DFT results

1. PtAl2BaSi in #107: DFT-HSE06 calculated band gap 0.00 eV
2. CoRh3Ca2 in #166: vdW-DF-cx calculated band gap 0.00 eV
3. Ca3SrNb2O9 in P-3m1: DFT-HSE06 calculated band gap 4.49 eV
4. In2GaAl3Sb6 in P31m: DFT (LDA) calculated band gap 0.27 eV
5. Ga2Mg3O6 in #160, same cell size and shape as Mg3In2O6: evGW0@r2SCAN calculated band gap 3.28 eV
6. β-Ga2O3, under 10 GPa: optPBE-vdW calculated band gap 2.76 eV [observed: Ga2O3 (C2/m) at ambient pressure: band gap = 4.87 eV (single crystal)]
7. Lu4Te3SeS3 in #5: DD-r2SCANH calculated band gap 2.24 eV
8. pyrite-type GeN2, (001) biaxial strain, ε = +0.5%: DFT (LDA) calculated band gap 2.36 eV
9. Ga4As3Sb in #38: HSE12s calculated band gap 0.66 eV [observed: GaAs0.75Sb0.25 (alloy, F-43m): band gap = 1.08 eV (film, 300 K, photoemission)]
10. HgCN2 in #14: rev-vdW-DF2 calculated band gap 1.87 eV
11. NiCoZrSi2 in #119: r2SCAN+SOC calculated band gap 0.00 eV
12. AuNaK2O in #123: r2SCANh calculated band gap 1.67 eV
13. Ga5Rh4Ru in #123, same cell size and shape as RuRh4Al5: DFT-PBEsol calculated band gap 0.00 eV
14. Zn2Ru3Ta in #123: DFT-HSE06 calculated band gap 0.00 eV
15. Mg2GeO4 in #74, +2% [001] uniaxial strain: HISS calculated band gap 6.21 eV [observed: Mg2GeO4 (spinel, Fd-3m): optical gap = 5.1 eV (film, spectroscopic ellipsometry)]
16. Al2BaO4 in #5, uniaxially strained by -3.6% along [001], zero transverse strain: optB88-vdW calculated band gap 4.49 eV [observed: Al2BaO4 (P63): optical gap = 6.5 eV (roughly, at 10 K, by ultraviolet excitation spectroscopy, on a powder)]